Calculated properties

Within r2SCAN+rVV10, RbFeF4 (rubidium iron fluoride) (Pbcm) is found to have a volume of 14.9 Å³ per atom. Experimentally, it has a volume of 15.10 Å³/atom (diffraction).
Within DFT (r2SCAN), Li4Ca3V2N6 (lithium calcium vanadium nitride) (C2/m) is found to have a volume of 11.8 Å³ per atom.
CeIrPt2B (cerium iridium platinum boride) (P4mm) was studied in DFT (r2SCAN), where its shear modulus equals 66.9 GPa and its Young's modulus equals 181 GPa.
Within DFT (r2SCAN), LaMnAgGe2 (lanthanum manganese silver germanide) (I-4m2) is found to have a density of 7.27 g/cm³, an energy above competing phases of 26 meV/atom, a cohesive energy of 4.11 eV/atom and a states at Fermi level of 0.38 per eV per atom.
Mg2NCl (R-3m) was studied in DFT-PBE, where its formation energy equals -1.15 eV per atom.
LiFeF4 (lithium iron fluoride) (P21/c) was studied in r2SCAN+U, where its volume equals 10.9 Å³ per atom.
Within DFT (r2SCAN), CuIn3P2Te2 (P-4m2) is found to have a density of 5.39 g/cm³, an energy above competing phases of 12 meV/atom and a cohesive energy of 3.16 eV/atom.
Within DFT-PBE, L12 MgPt3 is found to have a shear modulus of 78 GPa and a Young's modulus of 205 GPa.
Within DFT-PBE, LaUO4 (lanthanum uranium oxide) (I41/a) is found to have a magnetic moment of 0.17 μB per atom.
LiYSiSe4 (P21) was studied in r2SCAN+rVV10, where its density equals 4.26 g/cm³, its energy above competing phases equals 23 meV/atom and its cohesive energy equals 4.40 eV/atom.
Hg2IBr (I4mm) was studied in r2SCAN+rVV10, where its formation energy equals -0.39 eV per atom.
Within r2SCAN+rVV10, NiAlO3 (nickel aluminum oxide) (R3) is found to have a formation energy of -2.23 eV per atom.
Mg2Zr7Pt intermetallic (P4mm) was studied in DFT (r2SCAN), where its volume equals 22.1 Å³ per atom.
Ba2Sr2Fe4O9 (P4/mmm) (transition: Néel) was studied in PBE force theorem, mean field, where its mean-field Néel temperature by the force theorem equals 1349 K.
Within DFT (r2SCAN), Y4Pt3Ge4 (yttrium platinum germanide) (C2/m) is found to have a density of 9.39 g/cm³, a cohesive energy of 5.56 eV/atom and a states at Fermi level of 0.411 per eV per atom.
Sr3TiO5 (strontium titanium oxide) (Immm) (non-spin-polarized) was studied in r2SCAN+U+rVV10, where its formation energy equals -3.24 eV per atom.
LiNb3O2N2 (P63/mmc) was studied in DFT (r2SCAN), where its calculated band gap equals 0.00 eV.
Ar2NaSbF6 (Fm-3m) was studied in DFT-PBE, where its density equals 2.99 g/cm³, its energy above competing phases equals 61 meV/atom and its cohesive energy equals 3.01 eV/atom.
Within r2SCAN+rVV10, Ca2CdSb2 (Cmc21) is found to have a density of 4.94 g/cm³, an energy above competing phases of -52 meV/atom and a cohesive energy of 3.23 eV/atom.
Within DFT (r2SCAN), GdYF6 (Pmc21) is found to have a density of 6.10 g/cm³, an energy above competing phases of 2 meV/atom and a cohesive energy of 6.12 eV/atom.
Within r2SCAN+rVV10, CaNi5Sn2 intermetallic (I4/mcm) is found to have a magnetic moment of 0.30 μB per atom.
Within r2SCAN+rVV10, CuBrCl (Cm) is found to have a formation energy of -0.61 eV per atom.
TiVAs2 (titanium vanadium arsenide) (P-3m1) was studied in DFT (r2SCAN), where its volume equals 17.3 Å³ per atom.
CaVHO2 (I4/mcm) was studied in r2SCAN linear response, mean field, where its mean-field Néel temperature by linear response equals 723 K.
Mn2VS3 (manganese vanadium sulfide) (P63/mcm) was studied in DFT (r2SCAN), where its magnetic moment equals 0.00 μB per atom.
Within DFT (r2SCAN), orthorhombic Co2P is found to have a density of 7.78 g/cm³, an energy above competing phases of 56 meV/atom, a cohesive energy of 4.68 eV/atom and a states at Fermi level of 0.33 per eV per atom. In the lab, Co2P (Pnma) shows a density of 7.55 g/cm³ (theoretical density).
MnV2O5 (manganese vanadium oxide) (C2/c) was studied in r2SCAN+U, where its density equals 3.97 g/cm³.
Within DFT-PBE, CsTiBr3 (P63/mmc) is found to have a density of 4.13 g/cm³, an energy above competing phases of 20 meV/atom and a cohesive energy of 3.44 eV/atom.
Na2TiGe2O7 (P-1) was studied in DFT (r2SCAN), where its formation energy equals -2.27 eV per atom.
Within r2SCAN+D4, monoclinic GeP is found to have a calculated least direct gap of 1.06 eV. In experiments on GeP (C2/m), the band gap is 0.9 eV.
CaBe2N2 (calcium beryllium nitride) (I4/mcm) was studied in hybrid DFT (HSE06), where its calculated least direct gap equals 3.79 eV.
Within PBEsol+DMFT at 600 K with a fixed double counting, paramagnetic, NbCrB4 (P6/mmm) (double counting: fixed, kelvin: 600) is found to have a paramagnet's gap by DMFT of 0.0 eV, a mass enhancement by DMFT of 2.8, an electronic heat capacity coefficient γ by DMFT, per formula unit of 22.7 mJ/(mol K²), a lasting local moment by DMFT of 1.6 μB and an instantaneous local moment by DMFT of 2.43 μB.